Computed values

According to PBE, indium tantalate (InTaO₄) (P-4m2, tetragonal) has a density of 8.583 g/cm³, a mean distance to the nearest neighbour of 2.040 Å, a lattice constant a of 3.543 Å, a lattice constant c of 5.544 Å and a mean distance from the In site to its 4 nearest neighbours of 2.111 Å. According to r²SCAN, CdZn3S3Se (Cm) (+1.6% biaxial strain in the (001) plane, other dimensions held) (remark: without LO-TO splitting) has a top optical phonon of 311 cm⁻¹. At the rSCAN level, titanium niobium aluminum carbide (Ti₃Nb₃Al₂C₄) (P-3m1, trigonal) (+1% (0001) biaxial strain) shows a volume of 13 Å³ per atom. According to PBEsol, Ni₂Co₂As₃P (Pmm2, orthorhombic) (P = 20 GPa) has a density of states within about 0.2 eV of the Fermi level of 0.539 states/eV per atom. At the optB88-vdW level, nickel tin antimonide (Ni₃Sn₂Sb₂) (C2/m, monoclinic) (+1% (100) biaxial strain) shows a density of states within about 0.2 eV of the Fermi level of 0.489 states/eV per atom, an energy relative to the unstrained cell of 1.592 meV/atom and a mean in-plane stress, positive in tension of 1.277 GPa. At the r²SCAN level, rock salt aluminum nitride shows a volume of 8 Å³ per atom. Measurements on AlN (P63mc) find a volume of 10.43 Å³/atom (diffraction). At the EAM (force field) level, Fe2PtPdNi8 (Pm) (-3% uniaxial strain along [001]) shows an energy relative to the unstrained cell of 3.778 meV/atom and a uniaxial stress, positive in tension of -3.179 GPa. According to r²SCAN, rubidium tetrafluoroaluminate (RbAlF₄) (P4/mbm, tetragonal) has a computed band gap of 8.2 eV. At the r²SCAN level, the Mg-Cu-Zn compound MgCu₆Zn (P4/mmm, tetragonal) (+1.6% (110) biaxial strain) shows a strain normal to the (110) plane of -1.207 %. At the rev-vdW-DF2 level, Ge₄SSe₃ (Pm, monoclinic) (uniaxial strain ε = -2.25% along [010]) shows an energy relative to the unstrained cell of 1.987 meV/atom and a uniaxial stress, positive in tension of -1.256 GPa. According to GW (G₀W₀@PBE), AlBN₂ (Pm, monoclinic) (+2.4% (001) biaxial strain) has a computed smallest direct gap of 4.388 eV. At the PET-OMAD-S (machine-learned potential) level, lithium gallium telluride (LiGaTe₂) (R-3m, rhombohedral) shows a bulk modulus of 37 GPa. At the MACE-MPA-0 (machine-learned potential) level, ZrPb₂GeO₆ (Amm2, orthorhombic) shows a volume of 15 Å³ per atom. At the PBE+D3(BJ) level, MgGeO₂I₂ (Pmm2, orthorhombic) shows a density of states within about 0.2 eV of the Fermi level of 0.369 states/eV per atom. According to vdW-DF-C09, SnGeN₂ (Ima2, orthorhombic) (-0.75% (001) biaxial strain) has a mean electron mass of 0.25 electron masses. According to PET-OMat-S (machine-learned potential), the Ta-Ir compound TaIr₃ (Pm-3m, cubic) (using the ZrIr₃ cell parameters) has a bulk modulus of 264 GPa. According to PBEsol, TiSi₂C₃ (P3m1, trigonal) ((0001) biaxial strain, ε∥ = -4.5%, ε⊥ = 0) (remark: doubtful: the result may have an error that comes from the set-up or the analysis) has a mean electron mass of 0.87 electron masses. At the MACE-MPA-0 (machine-learned potential) level, B2 RuHf (Pm-3m, cubic) (-2% (110) biaxial strain) (remark: without LO-TO splitting) shows a top optical phonon of 168 cm⁻¹. At the LDA level, nickel disilicide (NiSi₂) (Fm-3m, cubic) (+3% [001] uniaxial strain, lateral dimensions fixed) (remark: without LO-TO splitting) shows a top optical phonon of 327 cm⁻¹. According to PBE, scandium indium nitride (ScInN₂) (Cm, monoclinic) (remark: doubtful: it includes the strain energy of another functional's geometry) has an energy of formation of -0.8 eV per atom. According to r²SCAN+D3(BJ), calcium magnesium cadmium chloride (CaMgCd₂Cl₈) (P2/m, monoclinic) has a mean electron mass of 0.48 electron masses. At the r²SCAN+rVV10 level, niobium vanadium silicide (NbV₂Si₆) (C222, orthorhombic) (remark: doubtful: it includes the strain energy of another functional's geometry) shows an energy of formation of -0.5 eV per atom. According to PBEsol, Ge₃Si₃N₈ (P-6, hexagonal) (-1% (0001) biaxial strain) has a lattice constant a of 7.758 Å, a lattice constant c of 3.009 Å, a density of 4.385 g/cm³, a mean distance to the nearest neighbour of 1.758 Å, a shortest distance from Si to its first shell of neighbours of 1.725 Å and a longest distance from Si to its first shell of neighbours of 1.753 Å. At the HSE06 level, a free-standing 2D crystal of tin(II) iodide (SnI₂) shows a computed band gap of 2.7 eV.